GeSnSSe₃, 2D sheet, using the TiSnSSe₃ cell parameters by GGA-PBEsol (remark: doubtful) → workfunction 5.59 eV
Pb3ZrTi2O9 [Pm], -1.5% uniaxial strain along [010], other dimensions held by HSE → calculated band-gap energy 3.31 eV
InAl3O6 [Cm] by SevenNet-l3i5+D3(BJ) (machine-learned potential) → formation energy per atom -2.66 eV per atom
PbMgS₂ [Pmmn, No. 59], +2% axial strain along [100] at fixed cross-section by GLLB-SC → calculated minimum direct band gap 2.644 eV
ordered Sn₀.₈₇₅Si₀.₁₂₅ [P3m1, No. 156], (10-10)-plane biaxial strain: -0.75% by r²SCAN → lattice parameter c 14.78 angstrom, D_calc 5.422 g/cm^3, average nearest-neighbour interatomic distance 2.735 angstrom, shortest Sn–neighbor distance in the first coordination shell 2.592 angstrom, maximum first-shell Sn–neighbour separation r_max 2.846 angstrom, out-of-plane strain ε_⊥ for the (10-10) orientation 0.436 %
Ti4CN3 [Pmmm], +1.5% biaxial strain in the (001) plane by GGA-PBEsol → unit-cell edge length a 3.034 angstrom, lattice constant b 4.281 angstrom, lattice parameter c 5.931 angstrom, D_calc 5.292 g/cm^3, average nearest-neighbour interatomic distance 2.117 angstrom, shortest Ti–neighbor distance in the first coordination shell 2.111 angstrom
rutile SnO₂ [P4₂/mnm, No. 136] by HSE06@PBE → calculated minimum direct band gap 3.001 eV [expt.: band gap = 3.5 eV (n-type electrode)]
Pb₂SbVO₆ [Pmm2, No. 25] by GGA-PBEsol → formation energy per atom -1.60 eV per atom
WC-type NbN [P-6m2, No. 187] by MACE-MPA-0 (machine-learned potential) → formation energy per atom -1.09 eV per atom [expt.: NbN (phase not stated): formation enthalpy = -56.2 kcal/mol, or -1.22 eV/atom (298 K)]
As₂Sb₂SeTe₅ [Pm, No. 6], (001)-plane biaxial strain: +0.5% by PBE+D3(BJ) → maximum first-shell As–neighbour separation r_max 3.087 angstrom, out-of-plane strain ε_⊥ for the (001) orientation -0.508 %
Zn₃CdMg₂O₆ [Cm, No. 8], -2.25% strain applied along the [001] axis by GGA-PBEsol (remark: doubtful) → low-frequency dielectric constant 8.9
V₂O₅ [I4/mmm, No. 139] by r²SCAN → DOS within ~0.2 eV of E_F 0.248 states/eV per atom
SnSi₁₁ [C2, No. 5], using the GeSi₁₁ cell parameters by HSE06@PBE → calculated band-gap energy 0.99 eV
InSb₃Te₆, 2D sheet by BLYP (remark: doubtful: it includes the strain energy of another functional's geometry) → formation energy per atom -0.07 eV per atom
NiPdGe₂ [P2₁/m, No. 11] by GGA-PBEsol → unit-cell edge length a 5.560 angstrom, lattice constant b 3.485 angstrom, lattice parameter c 5.990 angstrom, D_calc 8.880 g/cm^3, average nearest-neighbour interatomic distance 2.388 angstrom, β (conventional cell) 90.32 degrees
Zn₃S₂Se [I-4m2, No. 119] by Stillinger-Weber (force field) (remark: without LO-TO splitting) → top zone-centre optical mode 456 cm-1
24R-SiC [R3m, No. 160], (0001)-plane biaxial strain: +0.5% by GGA-PBEsol → calculated minimum direct band gap 2.708 eV [expt.: unstrained SiC (cubic, F-43m): smallest direct gap = 6.0 eV (300 K)]
NiAs-type NiTe, (0001)-plane biaxial strain: -1% by LDA → lowest optical phonon frequency at Γ (imaginary shown as negative) 113.7 cm-1
Ta3NbGe4 [Pmmm] by PET-OMat-S (machine-learned potential) (remark: without LO-TO splitting) → top zone-centre optical mode 253 cm-1
Bi₂Hg₃S₂Cl₈ [C2/m, No. 12], (001)-plane biaxial strain: -2% by PBE+D3(BJ) → calculated band-gap energy 3.03 eV [expt.: unstrained Bi2Hg3S2Cl8 (C2/m): optical gap = 3.26 eV (at an unstated temperature, by optical measurement)]
RuNbO4 [Cmmm] by MACE-MPA-0 (machine-learned potential) → mean atomic volume 11.7 Å^3/atom
Ga2AlSb3 [P3m1] by r²SCAN → calculated minimum direct band gap 0.557 eV
CsCl-type GaNi by GGA-PBEsol → DOS within ~0.2 eV of E_F 0.428 states/eV per atom, Fermi-surface average of v_F 6.955 10⁵ m/s
Al₈Te₃Se₃S₂ [P3m1, No. 156] by r²SCAN+D4 → hole effective mass m_h* harmonically averaged over directions 0.334 mₑ
NiCoSi₄ [P4/mmm, No. 123] by GFN1-xTB (tight binding) → mean atomic volume 14.2 Å^3/atom
AlCuAgPt [Pmmm, No. 47] by optB88-vdW → formation energy per atom -0.34 eV per atom
PdNiGe [P3m1], +1.6% biaxial strain in the (0001) plane by r²SCAN+rVV10 → calculated band-gap energy 0.00 eV
AlIn₂P₂As [P3m1, No. 156] by PBE0 → calculated minimum direct band gap 2.067 eV
Hf₅CN₄ [R-3m, No. 166] by GGA-PBE → DOS within ~0.2 eV of E_F 0.290 states/eV per atom
Ir₂Si [P6₃/mmc, No. 194], at a pressure of 20 GPa by LDA → lowest optical phonon frequency at Γ (imaginary shown as negative) -99.87 cm-1
ordered Si₀.₅Sn₀.₅ [Cm, No. 8] by GGA-PBEsol → mean atomic volume 26.7 Å^3/atom
TiNbN2 [P-6m2], at 4 GPa by PET-OMat-S (machine-learned potential) → mean atomic volume 10.2 Å^3/atom